Calculated properties

PET-OMat-S (machine-learned potential) predicts that O4 Pd1 Se1 in No. 15 has a volume per atom of 17.0 Å³ per atom.
DFT-r2SCAN gives AlB2-type ScB2 (-1.5% strain along the [1-100] axis, no transverse cell relaxation) a D(E) averaged from about 0.2 eV below to about 0.2 eV above EF of 0.281 states/eV per atom, a mean magnitude of the group velocity on the Fermi surface of 6.347 10⁵ m/s, a strain energy of 3.892 meV atom⁻¹ and a σ_uniaxial (tensile > 0) of -8.052 GPa.
PET-OMAD-S (machine-learned potential) gives Ti2HfMoC4 in C2/m a ΔHf of -0.74 eV per atom.
DFT-PBE predicts that SrCaSTe in R3m (+1% uniaxial strain along [0001]) has a strain energy of 0.448 meV atom⁻¹ and a σ_uniaxial (tensile > 0) of 0.571 GPa.
MEAM (force field) predicts that Fe3 Mn1 in No. 123 (+3% (100) biaxial strain) has a volume per atom of 12.2 Å³ per atom.
MACE-MPA-0 (machine-learned potential) predicts that Hf5 N8 Si1 in No. 166 (P = 15 GPa) has a volume per atom of 11.6 Å³ per atom.
DFT-PBE gives F3 Fe1 Na1 in No. 63 (spins antiparallel between neighbouring (010) planes) a net spin moment of 0.00 μ_B/atom.
DFT-PBEsol gives Nb1 O8 Si2 Zr1 in No. 119 (+1.5% (110) biaxial strain) a D(E) averaged from about 0.4 eV below to about 0.4 eV above EF of 0.254 states/eV per atom, a strain energy of 4.313 meV atom⁻¹ and an average in-plane stress (tensile positive) of 4.462 GPa.
DFT-PBEsol predicts that ordered AlP0.5As0.5 in No. 160 (+3% (0001) biaxial strain) has a calculated E_gap of 1.21 eV.
DFT-PBEsol predicts that Al1 O6 V3 in No. 6 has a ΔHf of -2.42 eV per atom.
revPBE gives TiO2 in P3221 (remark: doubtful) a hole conductivity effective mass (directional harmonic mean) of 1.664 mₑ. In the lab, TiO2 (anatase, I41/amd) shows a hole mass of 0.8 m_e (298 K).
DFT-PBE predicts that ordered Sn0.25Si0.75O2 in No. 10 has a CBM effective mass of 0.44 mₑ.
DFT-PBE predicts that Al1 Ga1 O3 in No. 167 has a calculated E_gap of 3.07 eV. In the lab, Al1 Ga1 O3 (alloy, R-3c) shows a band gap of 6.45 eV (film, XPS energy-loss onset).
MACE-MPA-0 (machine-learned potential) predicts that Ag4 Br5 Na1 in No. 12 (+1.6% (001) biaxial strain) has a volume per atom of 25.9 Å³ per atom.
DFT-PBE gives LuAg2 in I4/mmm an in-plane ρ0 × λ (⊥ c) of 15.86 10⁻¹⁶ Ω m² and a ρ0λ along c of 17.26 10⁻¹⁶ Ω m².
HSE06@PBE predicts that ordered Sn0.5Si0.5O2 in No. 14 (-1.2% (001) biaxial strain) has a calculated E_gap of 4.23 eV.
DFT-PBEsol predicts that Hf1 K2 Mg1 O4 in No. 12 (+2% strain along the [001] axis, no transverse cell relaxation) has a CBM effective mass of 0.78 mₑ.
DFT (LDA) predicts that Ta3AlC2 in P63/mmc (+3% uniaxial strain along [0001], other dimensions held) has a mean NN distance of 2.304 Å, a smallest first-neighbour distance of tantalum of 2.178 Å and a largest Ta–ligand distance in the first coordination shell of 2.211 Å.
DFT (LDA) gives Ag an elastic tensor component C44 of 57.88 GPa. When it is measured, the C44 is 46 GPa (cubic, single crystal, 298 K).
DFT-PBE predicts that Ba3PbTa2O9 in P63/mmc has a calculated E_gap of 3.06 eV.
DFT-r2SCAN gives ordered Ga0.6Al0.4N in No. 160 (+0.75% (0001) biaxial strain) a calculated direct band gap of 2.733 eV. Measurements on Ga0.6Al0.4N (alloy, wurtzite, P63mc) find a band gap of 4.22 eV (film, 295 K, optical transmission).
rev-vdW-DF2 predicts that Se in No. 12 (remark: doubtful) has a D(E) averaged from about 0.2 eV below to about 0.2 eV above EF of 0.162 states/eV per atom and a mean magnitude of the group velocity on the Fermi surface of 5.879 10⁵ m/s.
GFN1-xTB (tight binding) predicts that B7 N8 Sc1 in No. 38 has a volume per atom of 8.7 Å³ per atom.
RPBE gives AgGaTe2 in R-3m a D(E) averaged from about 0.2 eV below to about 0.2 eV above EF of 0.501 states/eV per atom and a mean magnitude of the group velocity on the Fermi surface of 7.016 10⁵ m/s.